Simulation summary

trigonal ZnCdTe2 (space group P3m1) / bond-order (force field) / mean atomic volume: 31 Å³ per atom
monoclinic LaTaO4 (space group C2/c) / HSE03 / calculated bandgap energy: 5.4 eV
rhombohedral Ga2TeSe (space group R3m), at 2 GPa / PBE+D3(BJ) / cell parameter a: 3.889 Å / unit-cell parameter c: 23.54 Å / mass density: 5.590 g/cm³ / average nearest-neighbor distance: 2.494 Å / minimum distance from Te to its nearest neighbors: 2.616 Å / longest Te–neighbour distance in the first coordination sphere: 2.616 Å
C14 HfAl2 (space group P63/mmc), +2% biaxial strain in the (0001) plane / DFT (PBEsol) / mean atomic volume: 17 Å³ per atom
In2GaAlO6 (space group Cm), -1.2% biaxial strain in the (100) plane / HSE06@PBE / calculated bandgap energy: 3.4 eV
VNi3Te8, sheet / r2SCAN meta-GGA (remark: not the ground state) / net spin moment: 0.2 μ_B/atom
Sn2CrMoTe6, sheet / DFT (PBE) / largest on-site spin moment: 2.928 μB
D022 TaAl3 / r2SCAN meta-GGA / mean atomic volume: 16 Å³ per atom [lab value: volume = 15.75 Å³/atom (293 K, diffraction)]
AsSbSTe2 (space group R3m), at 2 GPa / PBE+D3(BJ) / lowest Γ-point phonon frequency excluding acoustic modes (imaginary reported as negative): 53.33 1/cm
trigonal HgZnSe2 (space group P3m1), -0.8% biaxial strain in the (0001) plane / SevenNet-0 (machine-learned potential) / energy relative to the unstrained structure: 0.842 meV atom⁻¹ / mean biaxial stress (tension positive): -0.626 GPa
orthorhombic HfZrTi2N4 (space group Pmmm), +0.8% biaxial strain in the (010) plane / MACE-MPA-0 (machine-learned potential) / mean atomic volume: 11 Å³ per atom
hexagonal ScAlN2 (space group P-6m2) / r2SCAN meta-GGA / E_f: -1.6 eV/atom
ZrTiSi2 (space group Pmc21) / DFT (PBEsol) / mean atomic volume: 16 Å³ per atom
Al2PAs (space group R3m), +3% biaxial strain in the (0001) plane / MACE-MPA-0 (machine-learned potential) / energy relative to the unstrained structure: 21.12 meV atom⁻¹ / mean biaxial stress (tension positive): 4.966 GPa
rock-salt CaSe (space group Fm-3m) / HSE06 hybrid DFT / calculated bandgap energy: 3.1 eV [lab value: band gap = 3.85 eV (NaCl type, single crystal, 2 K, indirect, X conduction band to Gamma valence band)]
cubic Ba2ZrTiO6 (space group Fm-3m), +0.5% biaxial strain in the (001) plane / DFT-LDA / average electron effective mass: 0.55 m₀
CdHg2SeTe2 (space group P3m1), +3.6% shear strain between [1-100] and [11-20] / Stillinger-Weber (force field) (remark: without LO-TO splitting) / highest phonon wavenumber at q = 0 (without LO–TO splitting): 238 1/cm
tetragonal TiPtSi2 (space group P4/mmm) / MACE-MPA-0 (machine-learned potential) (remark: doubtful: the cell is unstable against strain in DFT) / bulk modulus B0: 202 GPa
ReCoGe2 (space group P21) / DFT (PBE) (remark: doubtful) / average DOS within approximately ±0.2 eV of the Fermi level: 0.425 states/eV per atom
RbNaGeAs2 (space group Ima2) / PET-OMat-S (machine-learned potential) / mean atomic volume: 33 Å³ per atom
Zn4S3Se (space group P3m1) / DFT (PBEsol) / cell parameter a: 3.835 Å / unit-cell parameter c: 12.57 Å / mass density: 4.529 g/cm³ / average nearest-neighbor distance: 2.334 Å
rhombohedral ScBi2FeO6 (space group R3), +2% biaxial strain in the (0001) plane, other dimensions held / HSE06 hybrid DFT / net spin moment: 0.5 μ_B/atom
hexagonal TaAl (space group P-6m2) / PET-OMat-S (machine-learned potential) / E_f: -0.2 eV/atom [lab value: TaAl (phase not stated): formation enthalpy = -19.2 kcal/mol, or -0.416 eV/atom (298 K)]
cubic SnP, -4.5% uniaxial strain along [001] / DFT (PBEsol) (remark: doubtful) / energy relative to the unstrained structure: 27.83 meV atom⁻¹
trigonal HfSSe (space group P3m1) / r2SCAN+D3(BJ) / cell parameter a: 3.681 Å / unit-cell parameter c: 6.038 Å / mass density: 6.786 g/cm³ / average nearest-neighbor distance: 2.577 Å
hexagonal WCrP2I2 (space group P-6m2) / DFT-LDA / average DOS within approximately ±0.2 eV of the Fermi level: 0.637 states/eV per atom
hexagonal WPBr (space group P-6m2) / PBE+D3(BJ) / mean atomic volume: 18 Å³ per atom
SbFeO2F2 (space group C2/c), +2% biaxial strain in the (100) plane / r2SCAN meta-GGA / mean atomic volume: 14 Å³ per atom [lab value: unstrained SbFeO2F2 (C2/c): volume = 13.15 Å³/atom (293 K, diffraction)]
trigonal Na2LiClBr2 (space group P3m1) / PET-MAD-S 1.6 (machine-learned potential) / E_f: -1.9 eV/atom
orthorhombic NaSrTa2O6 (space group Cmmm) / DFT-LDA / E_f: -3.2 eV/atom
trigonal GeBiSb3Te7 (space group P3m1), +3% biaxial strain in the (0001) plane / GLLB-SC / calculated Eg^dir: 0.290 eV
tetragonal LiFeP (space group P4/nmm), +1.5% uniaxial strain along [001] / PET-MAD-S 1.6 (machine-learned potential) (remark: without LO-TO splitting) / highest phonon wavenumber at q = 0 (without LO–TO splitting): 410 1/cm